trigonal Sc<sub>2</sub>InGaO<sub>6</sub> in P-3m1, no. 164 (-1% (0001) biaxial strain) was studied in r2SCAN, where its calculated minimum direct band gap equals 2.916 eV.
orthorhombic ZrO<sub>2</sub> in Pca2<sub>1</sub>, no. 29 ([100] axis strained uniaxially by -1.2%) was studied in GLLB-SC, where its calculated minimum direct band gap equals 7.155 eV. In experiments on unstrained ZrO2 (monoclinic, P21/c), the smallest direct gap is 5.3 eV (electron energy loss spectroscopy).
Within WC, trigonal GeTiO<sub>4</sub> in P312, no. 149 (+0.5% (0001) biaxial strain) is found to have a calculated minimum direct band gap of 4.078 eV.
Within r2SCAN, orthorhombic HfZr<sub>3</sub>O<sub>8</sub> in C222, no. 21 (under biaxial strain of +3% in the (100) plane, other dimensions fixed) is found to have a calculated minimum direct band gap of 4.591 eV.
Within PBE+D3(BJ), tetragonal GeS<sub>2</sub> in P4<sub>2</sub>/nmc, no. 137 is found to have a calculated minimum direct band gap of 1.221 eV.
trigonal SnSi<sub>3</sub> in P3m1, no. 156 was studied in r2SCAN, where its calculated minimum direct band gap equals 0.369 eV.
Within HSE06, cubic SrTiO3 in Pm-3m (-1% uniaxial strain along [110]) is found to have a calculated minimum direct band gap of 3.670 eV. Experiment gives unstrained SrTiO3 (perovskite, Pm-3m) a smallest direct gap of 3.75 eV (ellipsometry).
Within WC, tetragonal perovskite PbTiO<sub>3</sub> is found to have a calculated minimum direct band gap of 2.348 eV.
monoclinic Sr<sub>2</sub>MgB<sub>2</sub>O<sub>6</sub> in C2/m, no. 12 was studied in PBEsol, where its calculated minimum direct band gap equals 4.687 eV. As measured, it has an optical gap of 7.21 eV (single crystal, UV cut-off edge in transmission).
Within PBE0@PBE, trigonal MgZn<sub>5</sub>O<sub>6</sub> in P3m1, no. 156 (+1% (0001) biaxial strain) is found to have a calculated minimum direct band gap of 3.423 eV.
Within PBE0@PBE, monoclinic CdGaS<sub>2</sub>Cl in P2/m, no. 10 is found to have a calculated minimum direct band gap of 2.191 eV.
Within r2SCAN0, monoclinic W<sub>2</sub>Mo<sub>2</sub>S<sub>7</sub>Se in Pm, no. 6 (-1.5% (001) biaxial strain) is found to have a calculated minimum direct band gap of 2.701 eV.
GeSc2Se2Te2 in Imm2 was studied in PBEsol (remark: doubtful: the gap is so narrow that the bands may be crossed or inverted), where its calculated minimum direct band gap equals 0.403 eV.
orthorhombic HfZrO<sub>4</sub> in Cmmm, no. 65 (+1.5% (001) biaxial strain) was studied in PBE0@PBE, where its calculated minimum direct band gap equals 6.279 eV.
Within HSE06@PBE, tetragonal SrCaMoWO<sub>8</sub> in I-4, no. 82 (+2% (001) biaxial strain) is found to have a calculated minimum direct band gap of 5.562 eV.
hexagonal Ga<sub>2</sub>H<sub>3</sub>P<sub>3</sub>O<sub>9</sub> in P6<sub>3</sub>/m, no. 176 was studied in PBEsol, where its calculated minimum direct band gap equals 5.146 eV.
orthorhombic Ge<sub>2</sub>ZrTiO<sub>6</sub> in Pmm2, no. 25 was studied in PBE0, where its calculated minimum direct band gap equals 3.902 eV.
monoclinic SiGeN<sub>2</sub>O in Cc, no. 9 was studied in HSE06@PBE, where its calculated minimum direct band gap equals 5.196 eV.
Within HSE06@PBE, beta-Ga<sub>2</sub>O<sub>3</sub> in C2/m, no. 12 (under biaxial strain of +3% in the (001) plane, other dimensions fixed) is found to have a calculated minimum direct band gap of 3.072 eV. In the lab, unstrained Ga2O3 (β, monoclinic, C2/m) shows a smallest direct gap of 4.76 eV.
A sheet of ZrSnS2Se2 (-1% uniaxial strain along a shortest lattice vector) was studied in HSE03 (remark: doubtful: the gap is so narrow that the bands may be crossed or inverted), where its calculated minimum direct band gap equals 0.994 eV.
A 2D sheet of GeSe (under an in-plane biaxial strain of -0.5%) was studied in PBE+D3, where its calculated minimum direct band gap equals 2.562 eV.
rhombohedral In<sub>3</sub>GaAlAs<sub>5</sub> in R3m, no. 160 (constrained to the In<sub>3</sub>GaAlP<sub>5</sub> lattice) was studied in PBEsol, where its calculated minimum direct band gap equals 0.330 eV.
Within PBE0@PBE, cubic Cs<sub>2</sub>SiF<sub>6</sub> in Fm-3m, no. 225 is found to have a calculated minimum direct band gap of 10.23 eV.
Within HSE06@PBE, beta-Si<sub>3</sub>N<sub>4</sub> in P6<sub>3</sub>/m, no. 176 (+2.4% strain along the [0001] axis, no transverse cell relaxation) is found to have a calculated minimum direct band gap of 5.600 eV. Experiment gives unstrained Si3N4 (cubic spinel, Fd-3m) a band gap of 4.8 eV (powder, soft X-ray absorption and emission spectroscopy).